Computed values

According to r2SCAN, orthorhombic Ti4Co3Cu [Pmmm] (+3% shear strain between [100] and [010]) (remark: doubtful) has a magnetic moment of 0.22 μ_B/atom.

At the r2SCAN level, MnV2S4 [P-1] (on the lattice of MnCr2S4) shows a magnetic moment of 0.00 μ_B/atom.

At the HSE06 level, rhombohedral TiAlO3 [R-3] (-0.5% biaxial strain in the (0001) plane) shows a magnetic moment of 0.20 μ_B/atom.

At the HSE06 level, FeCo4Ni [P3m1] shows a magnetic moment of 1.95 μ_B/atom.

According to LDA+SOC, tetragonal FeCo2PdN [P4/mmm] (+2.25% shear strain between [110] and [001]) has a magnetic moment of 1.16 μ_B/atom.

At the r²SCAN+rVV10+SOC level, rhombohedral MnS2 [R-3m] shows a magnetic moment of 1.00 μ_B/atom.

According to r²SCAN+SOC, L12 VPt3 (+2% uniaxial strain along [111]) (remark: doubtful) has a magnetic moment of 0.34 μ_B/atom. As measured, unstrained VPt3 (Pm-3m) has a saturation moment per atom of 0.025 μB (4.2 K, high-field magnetization to 150 kOe).

According to WC, monoclinic MnNi5 [P2/m] has a magnetic moment of 1.00 μ_B/atom.

At the revTPSS level, tetragonal SrCuCl4 [I4/mcm] (remark: not the ground state) shows a magnetic moment of 0.17 μ_B/atom.

According to r2SCAN, orthorhombic MnFeCo6B4 [Amm2] has a magnetic moment of 1.11 μ_B/atom.

According to HSE06, L10 NiFe [P4/mmm] (+0.5% biaxial strain in the (110) plane) (remark: doubtful: it relaxed to a cell whose proportions differ from the given one's by over 8%) has a magnetic moment of 2.06 μ_B/atom. Experiment gives unstrained Fe0.5Ni0.5 (alloy, Fm-3m) a saturation moment per atom of 1.65 μB (magnetisation).

At the v2-sregTM level, tetragonal MnPt8 [I4/mmm] (+6.75% shear strain between [100] and [001]) shows a magnetic moment of 0.53 μ_B/atom.